Computed values

## MgSO4 (space group Cmcm), -1.5% biaxial strain in the (001) plane
r2SCAN results
calculated smallest direct gap: 6.832 eV

## Sr2HfSnO6 (space group Fm-3m)
HSE06 results
calculated smallest direct gap: 5.766 eV

## GeAs2S4 (space group Pnma)
HSE06 results
calculated smallest direct gap: 1.645 eV

## Ba3ZrTi2O9 (space group P4mm), pressure: 15 GPa
PBE0 results
calculated smallest direct gap: 4.161 eV

## ordered Ga0.75Al0.25N (space group P3m1), ε = -2.25% along [0001], all other strain components zero
HSE06@PBE results
calculated smallest direct gap: 3.626 eV
experimental value: Ga0.75Al0.25N (alloy, P63mc): band gap 3.95 eV (film, 106 nm, 300 K, spectroscopic ellipsometry)

## Ta3NbO10 (space group Pm), +1.5% shear strain between [100] and [001]
PBE results
calculated smallest direct gap: 2.795 eV

## MgZnO2 (space group P3m1), +1% biaxial strain in the (10-10) plane
PBE results
calculated smallest direct gap: 1.652 eV
experimental value: MgZnO2 (alloy, P63mc): band gap 4.5 eV (film)

## rocksalt barium selenide
PBE results
calculated smallest direct gap: 2.196 eV
experimental value: smallest direct gap 3.66 eV (NaCl type, single crystal, 2 K, direct gap at X point)

## SiO2 (space group Pbca)
PBE results
calculated smallest direct gap: 5.718 eV
experimental value: SiO2 (P42/mnm): optical gap 8.75 eV (single crystal, 290 K, optical absorption threshold)

## Cd2SeTe (space group R3m)
r²SCAN0+SOC results
calculated smallest direct gap: 1.582 eV

## Sn2GeSiO8 (space group Cmmm)
GW (G0W0@PBE) results
calculated smallest direct gap: 3.208 eV

## Sn4HfGe3 (space group P3m1)
HSE03 results
calculated smallest direct gap: 0.412 eV